Q: What does HSE06+D3 give for Hf2PtS6 (space group P-3m1) (uniaxial strain ∥ [11-20]: -1%) (remark: without LO-TO splitting)?
A: The top zone-centre optical mode is 353 cm-1.

Q: What does HISS give for ZnScSe2 (space group R-3m) (in the unit cell of MgScSe2) (remark: without LO-TO splitting)?
A: The top zone-centre optical mode is 294 cm-1.

Q: What does WC give for NbTiMo2 (space group Imm2)?
A: The computed band-gap energy is 0.00 eV.

Q: What does DFT-PBEsol give for K3SbTe3 (space group R3m) (remark: without LO-TO splitting)?
A: The top zone-centre optical mode is 165 cm-1.

Task: estimate the DFT (r2SCAN) result for TiRuSi2 (space group Pmn21).
Answer: mean atomic volume 13.8 A^3/atom

Task: estimate the DFT-PBEsol result for α-diplatinum silicide.
Answer: frequency of the lowest Γ-point optical mode (negative values denote imaginary frequencies) 137.4 cm-1, basal-plane ρe-ph at room temperature 4.743 micro-ohm cm, phonon-limited electrical resistivity ρc at room temperature 3.373 micro-ohm cm, electron-phonon coupling parameter 0.261 and electron mean free path (EMFP) at room temperature 35.80 nm
Experimentally, Pt2Si (I4/mmm) has a resistivity of 35.2 μΩ cm (film, 295 K, four-point probe).

Task: estimate the PET-OMat-S (machine-learned potential) result for Cs2ZnSiTe4 (space group I-42m).
Answer: frequency of the lowest Γ-point optical mode (negative values denote imaginary frequencies) 27.55 cm-1

Q: What does MACE-MPA-0 (machine-learned potential) give for CaPdZn6 (space group P4/mmm)?
A: The Hill shear modulus is 10.76 GPa, the polycrystalline Young's modulus (Hill) is 30.20 GPa, the elastic stiffness c11 is 65.72 GPa, the elastic stiffness c12 is 38.07 GPa, the elastic stiffness c13 is 50.01 GPa and the elastic stiffness c33 is 69.29 GPa.

Q: What does rVV10 give for InGeS3 (space group C2/m)?
A: The mean atomic volume is 23.5 A^3/atom.

Task: estimate the DFT-PBEsol result for CuSiAsO (space group R3m).
Answer: frequency of the lowest Γ-point optical mode (negative values denote imaginary frequencies) 26.29 cm-1

Q: What does optB88-vdW give for Na2Cd2SSe2 (space group C2/m)?
A: The heat of formation is -0.91 eV atom⁻¹.

Q: What does GAM give for cubic zirconium dioxide?
A: The computed band-gap energy is 3.24 eV.
When it is measured, the band gap is 5.8 eV (cubic fluorite, indirect).

Q: What does SevenNet-l3i5 (machine-learned potential) give for BaIn2AgZn (space group I4mm)?
A: The bulk modulus B is 39 GPa.

Task: estimate the DFT (r2SCAN) result for Mg3BN3 (space group P4/mmm) (+1.6% biaxial strain in the (001) plane).
Answer: mean atomic volume 10.9 A^3/atom
When unstrained Mg3BN3 (P63/mmc) is measured, the volume is 12.46 Å³/atom (diffraction).

Task: estimate the r2SCAN+SOC result for HfMoN2 (space group P-6m2).
Answer: density of electronic states g(E) within roughly 0.4 eV on either side of the Fermi level 0.417 states/eV per atom

Task: estimate the hybrid DFT (HSE06) result for NaK2Cl3 (space group I4/mmm).
Answer: computed minimum vertical band gap 6.309 eV

Q: What does PET-OMat-S (machine-learned potential) give for CuAgGeSeTe2 (space group P21)?
A: The Hill shear modulus is 14.43 GPa, the polycrystalline Young's modulus (Hill) is 39.17 GPa, the highest zone-center phonon frequency of the computed cell is 215.2 cm-1, the ΔE_mix vs. Cmc21 Ag2GeSeTe2 and Cmc21 Cu2GeSeTe2 is 0.172 meV atom⁻¹, the polycrystalline Poisson's ratio ν (Hill average) is 0.357 and the longitudinal wave velocity of the polycrystalline aggregate is 3.369 km s⁻¹.

Task: estimate the DFT (r2SCAN) result for In2GaAsP2 (space group I-4m2).
Answer: frequency of the lowest Γ-point optical mode (negative values denote imaginary frequencies) 57.10 cm-1

Task: estimate the DFT-PBEsol result for Na2H2S (space group C2/c).
Answer: Hill shear modulus 14.26 GPa, polycrystalline Young's modulus (Hill) 36.78 GPa, polycrystalline Poisson's ratio ν (Hill average) 0.290, longitudinal wave velocity of the polycrystalline aggregate 5.106 km s⁻¹ and transverse sound velocity vt of the polycrystalline aggregate 2.778 km s⁻¹

Task: estimate the DFT (r2SCAN) result for MgCd3Te4 (space group Pmm2).
Answer: heat of formation -0.69 eV atom⁻¹

Task: estimate the HISS result for In4BAs5 (space group R3m).
Answer: computed band-gap energy 0.00 eV

Q: What does PET-OMAD-S (machine-learned potential) give for Zr5MoC2N4 (space group P-6m2)?
A: The frequency of the lowest Γ-point optical mode (negative values denote imaginary frequencies) is 74.11 cm-1.

Task: estimate the hybrid DFT (HSE06) result for SrMgPdGe2 (space group I-4m2) (shear strain of +4.5% between the [100] and [001] directions).
Answer: computed band-gap energy 0.00 eV

Q: What does DFT (r2SCAN) give for K5InO4 (space group P2/m)?
A: The computed band-gap energy is 0.15 eV.